Computed values

We ran HSE06 on Ga3AlPAs3 in R3m (at 4 GPa) and found that its calculated smallest valence-to-conduction band gap at the same k-point is 2.102 eV.

We ran r2SCAN on CoFeSrP₂ in I-4m2 and found that its enthalpy of formation is -0.8 eV per atom.

When Pt5Pb3 in Cmmm is calculated with LDA, the density of states within about 0.2 eV of the Fermi energy is 0.562 states/eV per atom.

When TiCu₄Te₄ in I-42m is calculated with GLLB-SC, the calculated smallest valence-to-conduction band gap at the same k-point is 1.814 eV.

When Sc₂CaSe₄ in I422 is calculated with LDA, the mean atomic volume is 25 Å³/atom.

When Al₄ZrY in F-43m is calculated with PBEsol, the K0 is 101 GPa.

When AlW₂ in I4/mcm is calculated with HSE06, the K0 is 257 GPa.

When SnHf₂SSe₅ in P3m1 (+2.4% uniaxial strain along [11-20], other dimensions held) is calculated with PET-OMAD-S+D3(BJ) (machine-learned potential), the lowest zone-center optical phonon frequency (negative if imaginary) is 23.59 1/cm.

When Si₅CGe₄ in I-4m2 is calculated with GFN1-xTB (tight binding) (remark: without LO-TO splitting), the highest optical phonon frequency at Γ is 428 1/cm.

We ran DSH on CsNaOsO4 in I-4 and found that its calculated band gap is 5.1 eV.

When RhMoTa₆ in Cmmm is calculated with LDA, the mean atomic volume is 16 Å³/atom.

We ran PBEsol on InBaSr₂ in P4mm and found that its mean atomic volume is 44 Å³/atom.

We ran WC on InNbZr₂ in P4/mmm and found that its density of states within about 0.2 eV of the Fermi energy is 0.970 states/eV per atom and its Fermi-surface average of vF is 3.539 10⁵ m/s.

We ran PBEsol on SrRh2As2 in I4/mmm and found that its lowest zone-center optical phonon frequency (negative if imaginary) is 99.34 1/cm.

When Al₂CoRu in Cmmm is calculated with GAM, the mean atomic volume is 13 Å³/atom.

We ran PBEsol on Al₂Ca₆N in C2/m and found that its mean atomic volume is 27 Å³/atom.

We ran HSE06 on PdV₅ in P4/mmm (on the lattice of Ti5Pd) and found that its lowest zone-center optical phonon frequency (negative if imaginary) is -203.3 1/cm.

We ran HSE06 on NiSe in R-3m (on the lattice of NiTe) and found that its calculated band gap is 0.0 eV.

We ran HSE06 on Ga₄BAs₃Sb₂ in R3m (remark: doubtful: it includes the strain energy of another functional's geometry) and found that its enthalpy of formation is -0.1 eV per atom.

We ran HSE06 on AgLaSSe in R-3m and found that its enthalpy of formation is -1.6 eV per atom.

We ran LDA on Al₂RhTi in I4/mmm (at 4.5 GPa) and found that its net spin moment is 0.3 μ_B/atom.

When AuNa₄Br₃ in Cmmm is calculated with HSE06, the calculated smallest valence-to-conduction band gap at the same k-point is 2.955 eV.

We ran r2SCAN+D4 on BeSrSbH in P3m1 and found that its lowest zone-center optical phonon frequency (negative if imaginary) is 123.8 1/cm, its ⟨ε∞⟩ is 8.569, its long-wavelength index of refraction (isotropic average) is 2.927 and its refractive index difference ne − no is -0.328.

When RuHfK₂O₆ in Fm-3m is calculated with SevenNet-0 (machine-learned potential), the enthalpy of formation is -2.0 eV per atom.

We ran WC on Sr2Ga3Al5 in P-4m2 and found that its density of states within about 0.2 eV of the Fermi energy is 0.250 states/eV per atom.

When AuLi₄Br₅ in R3m is calculated with HSE06, the calculated band gap is 2.6 eV.

We ran r2SCAN on NiFeLaSi₂ in I-4m2 and found that its D_calc is 6.344 g cm⁻³, its mean nearest-neighbor separation is 2.464 angstrom, its unit-cell edge length a is 3.967 angstrom, its length of lattice vector c is 10.30 angstrom and its average of the 4 shortest interatomic distances from the Ni site is 2.293 angstrom.

When Rb3LaCl6 in R-3 is calculated with HSE06, the unit-cell edge length a is 8.239 angstrom, the length of lattice vector c is 19.92 angstrom, the D_calc is 2.586 g cm⁻³ and the mean nearest-neighbor separation is 2.945 angstrom.

We ran PBEsol on Cu₂HfSi₂ in I4/mmm and found that its mean atomic volume is 14 Å³/atom.

When NbNO in I4₁md is calculated with rev-vdW-DF2, the mean atomic volume is 14 Å³/atom. Experimentally, NbNO (P21/c) has a volume of 10.65 Å³/atom (diffraction).

We ran vdW-DF3-opt1 on PtSr₂H₄ in I4/mmm (+2% biaxial strain in the (001) plane) and found that its calculated band gap is 1.3 eV.

When α-GeTe in R3m (+1% uniaxial strain along [11-20]) is calculated with r2SCAN, the strain energy Es is 0.541 meV atom⁻¹ and the longitudinal stress in uniaxial tension (+) or compression (−) is 0.681 GPa.